Calculated properties

crystal  symmetry  system  theory  remark  result  expt.
Pb2ZrTiO6  #160  +1.6% biaxial strain in the (0001) plane  WC  doubtful: it includes the strain energy of another functional's geometry  strain energy 6.500 meV per atom  -
ordered Ta0.5Nb0.5  #65  on the lattice of TaW  LDA  -  mean nearest-neighbour distance 2.742 Å; ⟨d⟩ from the Nb site to its 8 NNs 2.757 Å  -
Ga4PAs2Sb  #25  -  PBEsol  -  transverse acoustic velocity vT in polycrystalline form 2.821 km s⁻¹; Debye temperature (elastic) 326.1 K  -
ordered Cd0.5Zn0.5Te  #115  +2.4% biaxial strain in the (110) plane, other dimensions held  bond-order (force field)  -  lowest zone-center optical phonon frequency (negative if imaginary) 84.46 cm^-1  -
rutile GeO2  -  -  AM05  -  K0 209 GPa  bulk modulus = 258 GPa (rutile, K' fixed at 7)
Tl3AsSe2S  #8  +0.75% biaxial strain in the (001) plane  PBEsol  -  me* 0.28 mₑ  -
CdGa2S4  #227  -  LDA  -  hole eff. mass (directional harmonic avg.) 0.644 mₑ  CdGa2S4 (I-4): hole mass = 0.59 m_e (single crystal, 10 K, analysis of measured exciton spectra)
Pb3Sn3STe5  Pmmm  +1.5% uniaxial strain along [001], other dimensions held  PBE  -  strain energy 1.688 meV per atom; longitudinal stress in uniaxial tension (+) or compression (−) 1.067 GPa  -
ordered CrI0.5Br2.5  -  2D sheet, -1% biaxial strain in its plane  PBE  doubtful  electron affinity 4.42 eV  -
WTaS3Se  #156  -  PBE+D3(BJ)  -  calculated band-gap energy 0.00 eV  -
HfZrTiN3  P3m1  +1.5% biaxial strain in the (0001) plane  AM05  -  D(E) averaged from about 0.2 eV below to about 0.2 eV above EF 0.344 states/eV per atom  -
4H-SiC  -  at 10 GPa  Tersoff (force field)  -  volume 9.7 Å³/atom  SiC (51-layer polytype, R3m) at ambient pressure: volume = 10.34 Å³/atom (diffraction)
RuIrNiAl  #160  -  PBE  -  volume 13.6 Å³/atom  -
HfZrTi4N6  #12  -  r2SCAN  -  formation enthalpy -1.90 eV atom⁻¹  -
Sn3SiC4  P-43m  +1.5% biaxial strain in the (001) plane  HSE06@PBE  -  calculated minimum direct energy gap 2.236 eV  -
TiTaC2  R-3m  +1% biaxial strain in the (0001) plane, other dimensions held  PBE  -  D(E) averaged from about 0.2 eV below to about 0.2 eV above EF 0.300 states/eV per atom; mean magnitude of the group velocity on the Fermi surface 6.661 10⁵ m/s  -
Bi3SbSeTe5  #8  +1% biaxial strain in the (100) plane  PBE+D3(BJ)  -  volume 32.5 Å³/atom  -
BaGa2As2  #14  at 3 GPa  PET-OMAD-S (machine-learned potential)  -  volume 23.5 Å³/atom  BaGa2As2 (P21/c) at ambient pressure: volume = 25.62 Å³/atom (200 K, diffraction)
CuZrH6  #166  -  PBEsol  -  volume 6.4 Å³/atom  -
MnSbSe2I  #12  -  PBE  -  net magnetization 1.00 μB/atom  -
MgHgAs2O7  C2  -  HSE06@PBE  -  calculated band-gap energy 3.27 eV  -
Li2PtGa  #216  -  PBE  -  formation enthalpy -0.66 eV atom⁻¹  -
ScSbSe2Te  #160  +2.25% uniaxial strain along [1-100], other dimensions held  r2SCAN+rVV10  -  me* 0.63 mₑ  -
Rb2GeSe3  #12  -2.4% uniaxial strain along [001]  PBE0@PBE  -  calculated band-gap energy 3.13 eV  -
Ni2Ga3  #164  -  r2SCAN  -  D(E) averaged from about 0.2 eV below to about 0.2 eV above EF 0.260 states/eV per atom  -
GeSi2O6  #21  -  PW91  -  me* 0.54 mₑ  -
AlBNSb  #156  -  rev-vdW-DF2  -  lowest zone-center optical phonon frequency (negative if imaginary) -48.88 cm^-1  -
Li3LaBi2  #164  +2% biaxial strain in the (0001) plane  RPBE  -  lowest zone-center optical phonon frequency (negative if imaginary) 56.56 cm^-1  -
WMoS3Se  #156  +3% uniaxial strain along [1-100], other dimensions held  PET-OMat-S+D3(BJ) (machine-learned potential)  -  strain energy 10.02 meV per atom; longitudinal stress in uniaxial tension (+) or compression (−) 5.837 GPa  -
InAgSe  P4/mmm  at 15 GPa  WC  -  volume 22.1 Å³/atom  -
RbCuMnN2  P-4m2  at 4.5 GPa  LDA  -  net magnetization 0.50 μB/atom  -
C2/c clinoferrosilite (FeSiO3)  -  spins ferromagnetic  revTPSS  doubtful: it includes the strain energy of another functional's geometry  formation enthalpy -2.03 eV atom⁻¹  FeSiO3 (phase not stated): formation enthalpy = -1155 kJ/mol (298 K)